First-principles data

rocksalt RaSe [Fm-3m] / PET-MAD-S 1.6+D3(BJ) (machine-learned potential) / volume per atom 40.0 Å³ per atom
NaLiSnO3 [C2] / r2SCAN / static dielectric constant κ 7.8
Sc3Ti3Ru2Al4 [I4/mmm], [100]–[001] shear strain: +6.75% / PBEsol / D(E) averaged from about 0.4 eV below to about 0.4 eV above E_F 0.761 states/eV per atom / strain energy E_s 19.39 meV atom⁻¹ / τ_shear 5.728 GPa
Cu2GeSe2Te [Imm2] / HSE06 (remark: doubtful) / calculated E_gap 0.50 eV
InGaAl4N3P3 [Cm], uniaxially strained by +3% along [100] / r2SCAN0+SOC / volume per atom 15.8 Å³ per atom
Ba2IrNiO6 [Fm-3m], +1% biaxial strain in the (001) plane / HSE06 (remark: doubtful: two programs disagree under PBEsol) / average of the two in-plane principal stresses (tension taken as positive) 2.074 GPa
Ca2ScTaO6 [I4/m] / HSE06 / calculated E_gap 5.26 eV
Pd3In [Pm-3m], +1% uniaxial strain along [001] / mBEEF / D(E) averaged from about 0.2 eV below to about 0.2 eV above E_F 0.781 states/eV per atom / avg. Fermi velocity v_F 3.705 10⁵ m/s / strain energy E_s 0.210 meV atom⁻¹ / uniaxial tensile stress (negative in compression) 0.438 GPa
Co3Ga2B2 [Cmmm], constrained to the Co3Al2B2 lattice / r2SCAN / mean nearest-neighbor separation 2.098 Å / Ga-site bond length averaged over the 14 nearest neighbours 2.620 Å
1T-SnSe2 [P-3m1], uniaxially strained by +4.5% along [11-20] / LDA / lowest zone-centre optic mode frequency (negative when imaginary) 129.0 cm^-1
HfSiP2 [Pm] / PBEsol / Debye temperature (elastic) 476.1 K
Zn2Cu3Ge [R-3m] / SG4 / E_f 0.00 eV/atom
YCuGa5 [P4/mmm] / MACE-MPA-0 (machine-learned potential) / volume per atom 18.4 Å³ per atom
ordered In0.25Ga0.25Al0.5P [Amm2], +1% (001) biaxial strain / HSE06 / calculated E_g^dir 2.191 eV
BeZnCd2Se4 [P-42m] / r2SCAN+D4 / static dielectric constant κ 9.5
FeMn4Ni4 [I4/mmm] / BEEF-vdW (remark: not the ground state; doubtful: it includes the strain energy of another functional's geometry) / E_f 0.08 eV/atom
Ta4Mo [R-3m] / HISS / elastic stiffness coefficient c33 388.5 GPa / elastic stiffness coefficient c44 89.23 GPa / polycrystalline Poisson's ratio ν (Hill average) 0.331 / polycrystalline longitudinal sound velocity 4.647 km/s / transverse wave speed c_T in a polycrystalline solid 2.338 km/s / Debye temperature (elastic) 300.7 K
pseudowollastonite-type SrSiO3, -0.8% (100) biaxial strain / r2SCAN50 / calculated E_g^dir 9.746 eV
ordered Ta0.5Nb0.5Pt [C2/m], (001) in-plane biaxial strain of +2.4%, no out-of-plane cell relaxation / PET-MAD-S 1.6 (machine-learned potential) / lowest zone-centre optic mode frequency (negative when imaginary) 59.63 cm^-1
LaScO3 [P21/m] / r2SCAN / volume per atom 15.9 Å³ per atom [experimental value: LaScO3 (Pnma): volume 13.31 Å³/atom (diffraction)]
NaAuF6 [R-3m], at p = 1.5 GPa / mBEEF / calculated E_g^dir 2.665 eV
Nb2Ru2CN [Pm] / vdW-DF2 / D(E) averaged from about 0.2 eV below to about 0.2 eV above E_F 0.611 states/eV per atom
Au3Sn [Pmmn] / PET-OMAD-S (machine-learned potential) / volume per atom 18.4 Å³ per atom
Al7PSb6 [I-4m2] / SevenNet-0 (machine-learned potential) / volume per atom 28.6 Å³ per atom